We ran revPBE on a (100)-oriented surface of β-gallia (film thickness 6.0 Å) (remark: doubtful: it includes the strain energy of another functional's geometry) and found that its surface energy γ is 0.33 J/m2.
Measurements on Na2S (Fm-3m) find a formation enthalpy of -1.26 eV/atom (298 K, thermochemical tables). We ran r2SCAN on Na2S (space group Pnma) (remark: doubtful: it includes the strain energy of another functional's geometry) and found that its enthalpy of formation is -1.25 eV per atom.
When a neutral H interstitial in MgCdSe2 (space group P3m1) (36-atom cell) is calculated with r2SCAN (remark: doubtful: the moment doesn't fit the electron count, so bands are partly filled on this k-mesh), the M_tot per cell is 0.750 Bohr magnetons and the max. atomic spin moment m_s is 0.075 Bohr magnetons.
When PbSi3C2Ge2 (space group #6) is calculated with PET-MAD-S 1.6 (machine-learned potential) (remark: doubtful: it relaxed to a cell whose proportions differ from the given one's by over 8%), the polycrystalline shear modulus in the Voigt-Reuss-Hill approximation is 34.86 GPa, the Young's modulus (Voigt–Reuss–Hill average) is 92.57 GPa, the maximum zone-centre phonon frequency ω_max of the modelled cell is 834.2 cm^-1, the Poisson's ratio ν_H in the Hill approximation is 0.328, the longitudinal acoustic velocity (polycrystalline average) is 4.926 km s⁻¹ and the transverse elastic wave velocity in the polycrystal is 2.493 km s⁻¹.
We ran PBEsol on Cd5S4Se (space group #44) and found that its calculated band gap is 0.81 eV.
When CoNi2Cu2 (space group #139) is calculated with PET-OMat-S (machine-learned potential) (remark: without LO-TO splitting), the highest optical phonon frequency at Γ is 274 cm^-1.
When YSi2TaO8 (space group I-4m2) is calculated with HSEsol, the calculated largest eigenvalue gap in the neighborhood of the Fermi level is 5.085 eV and the calculated energy separation between the highest filled and lowest empty states is 5.085 eV.
We ran LDA on a (100)-oriented surface of InCu3O2 (space group #3) (film thickness 9.1 Å) and found that its WF is 4.26 eV.
We ran HSEsol on a (11-20)-oriented surface of Si2GeSn (space group #156) (H-passivated thin film, t = 6.2 Å) and found that its EA is 2.84 eV.
We ran HSE06@PBE on a sheet of Mo2S3Se (space group Cm) (2 layers) (remark: doubtful) and found that its ionization potential is 5.11 eV.
We ran PBE+D3(BJ) on NbSTe (space group #160) and found that its volume is 21.9 Å^3/atom.
We ran PET-OMAD-S (machine-learned potential) on CsTlMg2Cl6 (space group P-6m2) (remark: doubtful: the cell and its end members may not have kept one structure) and found that its mixing energy relative to CsMgCl3 and TlMgCl3 in the P63/mmc structure is 4.689 meV atom⁻¹.
Experiment gives Al0.5In0.5P (alloy, F-43m) a smallest direct gap of 2.69 eV (film, 5 K). We ran PBE on a substitutional Zn impurity at the In site (site 3 of 3) in InAlP2 (space group #8) (dopant: Zn, 11.1%) and found that its calculated largest eigenvalue gap in the neighborhood of the Fermi level is 1.542 eV and its calculated energy separation between the highest filled and lowest empty states is 0.000 eV.
When a free-standing 2D crystal of Mo2TeS3 is calculated with HSE06@PBE, the calculated band gap is 2.05 eV.
We ran PBEsol on a (11-20)-oriented surface of Co3Si2 (space group #187) (film thickness 5.6 Å) and found that its mean nearest-neighbour distance is 2.279 Å, its film thickness t from the outermost nuclear positions is 3.945 Å and its shortest interatomic distance is 2.205 Å.
When Ta2MoSi6 (space group #21) is calculated with PBEsol, the θ_D^el is 587.9 K.
When a (100)-oriented surface of BAl2P2As (space group #44) (film thickness 5.5 Å) is calculated with r2SCAN, the mean nearest-neighbour distance is 2.112 Å, the film thickness t from the outermost nuclear positions is 4.056 Å and the shortest interatomic distance is 1.914 Å.
We ran r2SCAN on CsK3Pd2Cl8 (space group #69) (remark: doubtful: it includes the strain energy of another functional's geometry) and found that its enthalpy of formation is -1.61 eV per atom.
When NbNiSi (space group #216) is calculated with PBE (remark: doubtful), the DOS near E_F (about ±0.4 eV) is 0.847 states/eV per atom.
We ran PET-MAD-S 1.6 (machine-learned potential) on a substitutional In impurity at the Ag site in AgAl3 (space group #12) (1-in-9 replacement) and found that its substitution energy E_sub is 0.46 eV.
When a film with its surfaces parallel to the (110) planes of gold (film thickness ~9 Å) is calculated with rSCAN, the WF is 5.05 eV.
When a film with its surfaces parallel to the (100) planes of Pt2Ni3 (~8 Å thick ({211} of the parent cubic lattice), outermost Pt replaced by Mn) is calculated with PBE, the mean nearest-neighbour distance is 2.503 Å, the z_max − z_min of the atomic positions is 6.370 Å and the shortest interatomic distance between a substituted site and the remainder of the film is 2.435 Å.
When Be2CdZnSe4 (space group Cm) is calculated with PET-OMat-S (machine-learned potential), the volume is 21.6 Å^3/atom.
We ran PET-OMAD-S+D3(BJ) (machine-learned potential) on SiGe3S4Se4 (space group #1) and found that its incompressibility is 26 GPa.
When a (11-20)-oriented surface of In2PAs (space group #160) (film thickness 6.4 Å) is calculated with PBEsol+D3(BJ) (remark: doubtful: it includes the strain energy of another functional's geometry), the surface energy γ is 0.86 J/m2.
When TiCoSi (space group #62) is calculated with PBE, the volume is 13.1 Å^3/atom.
In the lab, MoPt (Pmma) shows a = 4.475, b = 2.729, c = 4.914 Å (on the paper's own axes). In the lab, MoPt (phase not stated) shows a density of 15.7 g/cm³ (approximate). When MoPt (space group #51) is calculated with PBE, the lattice constant a is 4.497 Å, the cell parameter along the b axis is 2.746 Å, the unit-cell parameter c is 4.962 Å, the D_calc is 15.77 g/cm3, the mean nearest-neighbour distance is 2.746 Å and the shortest interatomic distance is 2.746 Å.
When Pb2SnS2Se (space group #156) is calculated with PBE, the c44 is 10.82 GPa, the Poisson's ratio ν_H in the Hill approximation is 0.326, the longitudinal acoustic velocity (polycrystalline average) is 3.018 km s⁻¹, the transverse elastic wave velocity in the polycrystal is 1.535 km s⁻¹ and the θ_D^el is 170.1 K.
We ran r²SCAN+D3(BJ) on a free-standing 2D crystal of 3R-tungsten disulphide (space group #160) (2 monolayers) and found that its cleavage energy E_cl is 0.47 J/m2.
We ran PBE on a (11-20)-oriented surface of TlIn2P3 (space group #156) (film thickness 6.3 Å) and found that its calculated band gap is 0.67 eV.
We ran r2SCAN on a (110) film of Au5Ag (about 8 Å thick ({210} on the underlying cubic axes), with Pt for the outermost Au) (remark: doubtful) and found that its DOS near E_F (about ±0.2 eV) is 0.324 states/eV per atom.
We ran SCAN on In substituting for Si (10-fold site) in TiTaGe2Si2 (space group C2) (12.5% In) and found that its DOS near E_F (about ±0.4 eV) is 0.294 states/eV per atom.